Calculated properties

LiMoAlSi (space group F-43m) by DFT-r2SCAN => mean atomic volume 13.8 Å³/atom
SrCaAl4Se8 (space group P422) by DFT-r2SCAN => mean atomic volume 26.2 Å³/atom
LaBiO<sub>2</sub>Te (space group #107) by DFT-HSE06 => mean atomic volume 21.1 Å³/atom
MgNbC<sub>2</sub>O<sub>5</sub> (space group #12) by r2SCAN+rVV10 => mean atomic volume 13.2 Å³/atom
Ca<sub>3</sub>InAs<sub>3</sub> (space group #62) by DFT-r2SCAN => mean atomic volume 25.9 Å³/atom
NbCoSn (space group #216) by DFT-r2SCAN => mean atomic volume 17.4 Å³/atom; vs experiment: volume 17.57 Å³/atom (diffraction)
KCu<sub>4</sub>Te<sub>5</sub> (space group #71) by DFT-r2SCAN => mean atomic volume 27.6 Å³/atom
Nd<sub>3</sub>ZrSb<sub>5</sub> (space group #193) by DFT-r2SCAN => mean atomic volume 27.8 Å³/atom
iron monosilicide (space group #221) by DFT-r2SCAN => mean atomic volume 10.1 Å³/atom
BaCdSiTe<sub>4</sub> (space group #82) by r2SCAN+rVV10 => mean atomic volume 35.5 Å³/atom
CuScSeS (space group #12) by DFT-r2SCAN => mean atomic volume 19.6 Å³/atom
lead pyrovanadate (space group #15) by r2SCAN+rVV10 => mean atomic volume 14.5 Å³/atom; vs experiment: Pb2V2O7 (P21/c): volume 14.87 Å³/atom (diffraction)
IrSn<sub>2</sub> (space group #225) by DFT-r2SCAN => mean atomic volume 21.5 Å³/atom; vs experiment: volume 21.22 Å³/atom (diffraction)
PbBi (space group #38) by DFT-r2SCAN => mean atomic volume 32.4 Å³/atom
Rh<sub>3</sub>PbSn<sub>2</sub> (space group #191) by DFT-r2SCAN => mean atomic volume 19.9 Å³/atom
beta-tellurium dioxide (space group #61) by DFT-HSE06 => mean atomic volume 16.6 Å³/atom; vs experiment: volume 15.36 Å³/atom (diffraction)